How well do first-principles methods describe C6H26N4O10S2 (P-1)?

### Volume
| source | value | notes |
|---|---|---|
| r2SCAN+rVV10 | 8.02 Å³/atom | calculated |
| lab | 8.36 Å³/atom | 150 K, diffraction |